First-principles data

Crystal & Space group & Case & Functional & Remark & Result & measured \\
\hline
ordered Ba0.25Sr0.5Ca0.25Se & P2/m & -3% uniaxial strain along [100] & HSE06 & without LO-TO splitting & highest Γ-point phonon frequency 189 cm^-1 & - \\
Na2SrPbI6 & R3 & - & r2SCAN & without LO-TO splitting & highest Γ-point phonon frequency 140 cm^-1 & - \\
Zr3C2 & P-3m1 & - & LDA & - & density of states within about 0.2 eV of the Fermi energy 0.478 states/eV per atom & - \\
LiIrGa2 & Fm-3m & - & PBEsol & - & unit-cell edge length a 6.016 Å; theoretical density 10.33 g cm⁻³; mean NN distance 2.605 Å & a = 6.004 Å (diffraction) \\
Sn2AlCuO6 & R3 & at 16 GPa & OFR2 & - & atomic volume 10.1 Å^3/atom & - \\
TiMo2Si2C5 & P3m1 & - & HSE06 & - & lowest q = 0 optical phonon frequency ν_opt (minus sign if imaginary) 40.13 cm^-1 & - \\
ε-Bi2O3 & Pccn & +1.5% biaxial strain in the (100) plane & r2SCAN & without LO-TO splitting & highest Γ-point phonon frequency 608 cm^-1 & - \\
ordered Hf0.25Zr0.5Ti0.25O2 & P-42m & -1% biaxial strain in the (100) plane & PBEsol & - & energy difference ΔE with respect to the unstrained lattice 3.005 meV per atom; average in-plane stress (tensile positive) -4.566 GPa & - \\